We ran PET-OMAD-S (machine-learned potential) on Ga2CS (I-42d) (-3.6% isotropic strain within the (100) plane) and found that its volume per atom is 15.0 A^3/atom.

We ran mBEEF on delafossite AgInO2 (R-3m) (-2% uniaxial strain along [11-20]) and found that its volume per atom is 14.9 A^3/atom. When unstrained AgInO2 (R-3m) is measured, the volume is 14.63 Å³/atom (diffraction).

When CdHg5Se2Te4 (Cm) (pressurized to 3 GPa) is calculated with r2SCAN+D3(BJ), the volume per atom is 30.9 A^3/atom.

We ran r2SCAN meta-GGA on Ba3Mg2CdO6 (C2) and found that its volume per atom is 17.7 A^3/atom.